First-principles data

Formula  Symmetry  Functional  Mean atomic volume [Å^3/atom]  measured
rhombohedral LiSbSe₂  #166  LDA  21.7  -
orthorhombic Nb₆V₅Ni  #71  r2SCAN  15.5  -
TiIrO4  I41md  r2SCAN  10.6  -
cubic NaBa₂O₆Br  #225  PBEsol+D3(BJ)  13.4  -
rutile titanium dioxide  -  PBEsol  10.3  volume = 10.39 Å³/atom (diffraction)
monoclinic Zn₃AsCl₂Br  #6  PBEsol  26.2  -
orthorhombic Co₄Pd₃Ru  #71  r2SCAN  13.0  -
monoclinic Ca₂Ti₂SnO₈  #12  SevenNet-0 (machine-learned potential)  13.2  -
tetragonal CoAu₇  #139  HSE06  17.1  -
Y3Si  Pm-3m  PET-MAD-S 1.6 (machine-learned potential)  25.0  -
cubic LuNiZn₄  #216  HISS  15.5  -
trigonal ordered Hg₀.₃₇₅Zn₀.₆₂₅S₀.₈₇₅Se₀.₁₂₅  #156  PET-MAD-S 1.6 (machine-learned potential)  22.3  -